Calculated properties

When tetragonal YAgTi2O6 (space group I-42m) is calculated with MACE-MPA-0+D3(BJ) (machine-learned potential), the energy of formation is -2.86 eV per atom.
We ran PW91 on trigonal WSiC2 (space group P3m1) (remark: doubtful: it includes the strain energy of another functional's geometry) and found that its energy of formation is 0.18 eV per atom.
When Hg3SeTe2 (space group P3m1) is calculated with PET-OMAD-S (machine-learned potential), the energy of formation is -0.14 eV per atom.
We ran GGA-PBEsol on trigonal NbSi2CGe2 (space group P3m1) and found that its energy of formation is 0.21 eV per atom.
We ran GGA-PBE on monoclinic LaScTa2O8 (space group Cm) (remark: doubtful: it includes the strain energy of another functional's geometry) and found that its energy of formation is -3.18 eV per atom.
We ran PBE+D3(BJ) on trigonal HfReS3Se (space group P3m1) and found that its energy of formation is -0.80 eV per atom.
When monoclinic Sc3YAl2N6 (space group Cm) is calculated with MACE-MPA-0 (machine-learned potential), the energy of formation is -1.54 eV per atom.
We ran LDA on cubic V4GaS8 (space group F-43m) (remark: doubtful: it includes the strain energy of another functional's geometry) and found that its energy of formation is -1.07 eV per atom.
We ran rSCAN on LiIrF6 (space group R-3) (remark: doubtful: it includes the strain energy of another functional's geometry) and found that its energy of formation is -2.09 eV per atom.
When rhombohedral ordered Sn0.25Ge0.375Si0.375 (space group R3m) is calculated with GGA-PBE (remark: doubtful: it includes the strain energy of another functional's geometry), the energy of formation is 0.11 eV per atom.
We ran GGA-PBEsol on hexagonal InSe (space group P63/mmc) and found that its energy of formation is -0.41 eV per atom. In the lab, InSe (R3m) shows a formation enthalpy of -118 kJ/mol, or -0.611 eV per atom (at 298 K).
We ran GGA-PBE on hexagonal Y3Co6NiC2 (space group P63/mmc) and found that its energy of formation is -0.26 eV per atom.